When Al2 Mn5 Nb3 (space group I4/m) is calculated with r2SCAN, the crystallographic density Dx is 6.66 g/cm³, the ΔE vs. competing phases is 50 meV/atom, the atomisation energy per atom is 4.42 eV per atom and the D(EF) is 0.70 per eV per atom.
We ran diffusion Monte Carlo on cohesion (with LDA's fixed nodes) on I2 O3 Si2 (space group P321) and found that its cohesive energy E_coh from diffusion quantum Monte Carlo is 5.04 eV per atom.
Experiment gives WCoB (Pnma) a volume of 10.20 Å³/atom (diffraction). When WCoB (space group Pnma) is calculated with r2SCAN, at 300 K with vibrations, the mean atomic volume at T = 300 K (r²SCAN, lattice vibrations included) is 10.16 A^3/atom.
When Au1 Bi1 Zn2 (space group P4/mmm) is calculated with r2SCAN+rVV10, the net spin moment is 0.0 μB per atom.
When Mo1 Sc1 (space group Pm-3m) is calculated with r2SCAN, the net spin moment is 0.0 μB per atom.
When Al5 Cr1 Ti2 (space group P4/mmm) is calculated with r2SCAN, the modulus of elasticity in shear is 83 GPa and the modulus of elasticity is 199 GPa.
When Dy1 Ni1 O4 Pt1 (space group P4/mmm) is calculated with r2SCAN+U, the crystallographic density Dx is 8.95 g/cm³, the ΔE vs. competing phases is 372 meV/atom and the D(EF) is 0.41 per eV per atom.
When the (0001) Al1 Fe1 H6 Na1 surface (space group P312) (no spin) is calculated with r2SCAN (remark: may be polar), the surface energy γ is 0.9 J/m².